Calculated properties

Compound; Space group; System; Theory; Remark; Result; measured
SrCl2 (strontium dichloride); Pnnm; -; HSE06 hybrid DFT; -; theoretical Eg 6.76 eV; SrCl2 (Fm-3m): band gap 7.5 eV (Cl K and L2)
Al2TeS; Fmmm; same cell size and shape as Ga2TeS; r2SCAN meta-GGA; -; DOS near EF (about ±0.2 eV) 0.099 states/eV per atom; -
Sb4N3F3; C2/m; -; PBE+rVV10L; doubtful: it includes the strain energy of another functional's geometry; enthalpy of formation -0.59 eV atom⁻¹; -
WMo3Se8; Pmm2; -; GW (G₀W₀@PBE); -; theoretical Eg (direct) 1.412 eV; -